Calculated properties

Crystal	Symmetry	Case	Method	Calculated widest gap in the density of states around EF [eV]	Calculated energy gap between occupied and unoccupied states [eV]	measured
LaSe2	C2/m	neutral Cu interstitial, 24-atom cell	PBEsol	0.833	0.000	LaSe2 (P21/c): band gap 1.06 eV (film, optical transmission)